[LAK] L12 NbZn3: volume per atom = 15.8 Å³/atom; vs measured: volume 15.22 Å³/atom (diffraction)